Calculated properties

GdPdBi (F-43m); HSE06+D3; lattice constant a: 6.591 Å [expt.: a = 6.691 Å (300 K, powder X-ray diffraction)]